Formula & Symmetry & expt. & Functional & Volume [A^3/atom] \\
\hline
Sr$_{2}$PuHfN$_{4}$ & P2/m & - & r²SCAN & 15 \\
Rb$_{2}$NpPuS$_{4}$ & P2/m & - & r2SCAN+rVV10 & 28 \\
Y$_{5}$As$_{4}$S & I4/m & - & r²SCAN & 24 \\
Y$_{4}$Zn$_{3}$Sn & R$\bar{3}$m & - & r²SCAN & 24 \\
pyrochlore iridate Nd$_{2}$Ir$_{2}$O$_{7}$ & - & - & r²SCAN & 13 \\
Ba$_{10}$CaY$_{4}$Cu$_{15}$O$_{35}$ & P$\bar{1}$ & - & r²SCAN & 13 \\
YPd$_{12}$B$_{4}$ & Im$\bar{3}$ & - & r²SCAN & 14 \\
PtCuAu & Cmcm & - & r²SCAN & 15 \\
Y$_{2}$MgPtO$_{6}$ & P2$_{1}$/c & - & r²SCAN & 11 \\
BaPd$_{2}$GeAs & I4/mmm & - & r²SCAN & 21 \\
MgMn2Se4 & Fd-3m & - & r²SCAN & 23 \\
Ca$_{3}$Mg$_{2}$Au$_{3}$ & P6$_{3}$/mcm & - & r²SCAN & 24 \\
Mn(N$_{2}$H$_{5}$)Cl$_{3}$·2H$_{2}$O & P2$_{1}$/c & volume = 11.33 Å³/atom (293 K, diffraction) & r2SCAN+U+rVV10 & 11 \\
Ti$_{2}$RuZn & P4/mmm & - & r²SCAN & 15 \\
LaTaNbRu$_{2}$ & I$\bar{4}$m2 & - & r²SCAN & 21 \\
Nb$_{2}$MnPt$_{3}$ & Cmmm & - & r²SCAN & 16 \\